Calculated properties

Experimentally, NiSi2 (Fm-3m) has a volume of 13.17 Å³/atom (diffraction). MACE-MPA-0 (machine-learned potential) predicts that nickel disilicide [Pnnm] has a volume of 13.8 Å3/atom.

MACE-MPA-0 (machine-learned potential) predicts that La₄Si₂O [I4/mmm] has a volume of 26.5 Å3/atom.

DFT (LDA) gives HfRuBr₆ [P-31m] a volume of 26.5 Å3/atom.

r2SCAN+rVV10 gives Sn₂GeZnSe₄ [Pm] a volume of 26.3 Å3/atom.

SevenNet-0 (machine-learned potential) gives ordered Rb₀.₅Li₀.₅HBrCl [C2] (+1.2% uniaxial strain along [010]) a volume of 27.9 Å3/atom.

DFT (r2SCAN) gives In₃ScO₆ [R-3] a volume of 12.9 Å3/atom.

DFT (LDA) predicts that ZnLuAlSe₄ [I-4] (at 1 GPa) has a volume of 22.0 Å3/atom.

When Mg3BN3 (P63/mmc) is measured, the volume is 12.46 Å³/atom (diffraction). DFT (LDA) predicts that magnesium boronitride [P4/mmm] has a volume of 10.3 Å3/atom.

optPBE-vdW gives CaMnO₂ [P4/mmm] (spins parallel) a volume of 12.2 Å3/atom.

DFT-PBEsol gives Na₂LiMnH₆ [P-3m1] a volume of 11.1 Å3/atom.

hybrid DFT (HSE06) predicts that Zr₄MoGa₃ [I4/mcm] (at 8 GPa) has a volume of 17.7 Å3/atom.

PET-MAD-S 1.6 (machine-learned potential) predicts that CuIn₅ [P4/mmm] (-4.5% biaxial strain in the (100) plane) has a volume of 22.5 Å3/atom.

MS2 gives Ti3Pd5 [P4/mmm] a volume of 15.2 Å3/atom.

As measured, RbZn4P3 (P4/mmm) has a volume of 20.74 Å³/atom (200 K, diffraction). DFT-PBEsol gives RbZn₄P₃ [R-3m] a volume of 20.1 Å3/atom.

PET-MAD-S 1.6 (machine-learned potential) predicts that Pb₃MoO₆ [C2/m] (-3% biaxial strain in the (001) plane) has a volume of 15.1 Å3/atom.

HISS+SOC predicts that Ca2Cu2BiSb [P-4m2] has a volume of 23.9 Å3/atom.

DFT (LDA) gives ordered Cd₀.₇₅Hg₀.₂₅S [Amm2] a volume of 24.9 Å3/atom.

In the lab, VPd3 (I4/mmm) shows a volume of 14.34 Å³/atom (diffraction). OFR2 predicts that VPd₃ [P6₃/mmc] has a volume of 14.2 Å3/atom.

r2SCAN+SOC gives Zn₃S₂Se [R3m] a volume of 20.6 Å3/atom.

hybrid DFT (HSE06) gives Pt₄Au₂Ag₃ [C2/m] a volume of 16.3 Å3/atom.

PET-MAD-S 1.6 (machine-learned potential) predicts that RbMg₂Zn₂Bi₃ [R-3m] has a volume of 31.0 Å3/atom.

r2SCAN+D3(BJ) predicts that ordered Ga₀.₈₇₅Al₀.₁₂₅Te₀.₃₇₅Se₀.₆₂₅ [P3m1] (at 2 GPa) has a volume of 25.2 Å3/atom.

DFT (r2SCAN) gives Ga2Al2As3Sb [R3m] a volume of 24.4 Å3/atom.

MACE-MPA-0 (machine-learned potential) predicts that CuCoS₂ [P6₃/mmc] has a volume of 16.0 Å3/atom.

DFT-PBEsol predicts that CaCuFeGe₂ [I-4m2] (remark: not the ground state) has a volume of 16.8 Å3/atom.

r2SCAN+SOC predicts that MgAgZn2Te4 [Ama2] has a volume of 30.5 Å3/atom.

DFT-PBEsol gives Mg₄AgAl₃ [P4/mmm] a volume of 18.6 Å3/atom.

SevenNet-l3i5 (machine-learned potential) gives Ag₃VSe₄ [P-42m] a volume of 26.3 Å3/atom.

DFT-PBEsol gives Sc₅Sb [Cmmm] a volume of 22.4 Å3/atom.

As measured, NbS (P-6m2) has a volume of 15.55 Å³/atom (diffraction). PET-OMat-S (machine-learned potential) predicts that niobium(II) sulfide [P-6m2] has a volume of 15.9 Å3/atom.

rev-vdW-DF2 gives Mo₂VSnSe₈ [P3m1] a volume of 21.8 Å3/atom.

In experiments on InS (Pnnm) at ambient pressure, the volume is 23.29 Å³/atom (diffraction). SG4 predicts that indium(II) sulfide [Fm-3m] (at 1.5 GPa) has a volume of 21.2 Å3/atom.